First-principles data

Compound & Symmetry & System & Method & Computed bandgap energy [eV] & expt. \\
\hline
delafossite CuGaO2 & R-3m & (11-20) surface, 4.5 Å film & r²SCAN+D4 & 0.88 & bulk CuGaO2 (R-3m): band gap = 2.55 eV (powder, optical absorption) \\
Cd$_2$MgO$_3$ & No. 8 & - & DFT-LDA & 0.41 & - \\
low cristobalite (SiO$_2$) & - & (0 0 1) surface plane, 8.8 Å slab & HSE06@PBE & 5.59 & bulk SiO2 (amorphous, fused silica): band gap = 9.0 eV (298 K) \\
1T-SnSe$_2$ & No. 164 & two-dimensional crystal, 1L nanosheet & DFT-LDA & 0.63 & bulk SnSe2 (P-3m1): band gap = 1.05 eV (approximate value) \\
CsI & No. 225 & - & GGA-PBE & 3.86 & CsI (phase not stated): band gap = 6.2 eV (Tl-activated, approximate) \\
PbSnI2Br2 & - & sheet & rSCAN & 2.29 & - \\
α-V$_2$O$_5$ & No. 59 & two-dimensional crystal, 1L nanosheet & DFT-LDA & 2.01 & bulk V2O5 (Pmmn): band gap = 2.23 eV \\
periclase (MgO) & - & (1 1 0) surface plane, 7.4 Å slab & HSE06@PBE & 3.53 & bulk MgO (Fm-3m): band gap = 7.8 eV \\
Sn$_3$S$_3$Te$_2$Se & - & two-dimensional crystal & HSE03 & 0.51 & - \\
(1 1 0) Ni$_2$Co$_3$Ru surface & No. 47 & 4.1 Å slab & r²SCAN & 0.00 & - \\
(1 1 1) fcc Cu surface & - & 8.2 Å slab & LDA (VWN) & 0.00 & bulk Cu (Fm-3m): band gap = 0 eV (a metal, no gap) \\
Cd3ZnSSe3 & Cm & (010) surface, 4.2 Å film & GGA-PBEsol & 2.32 & - \\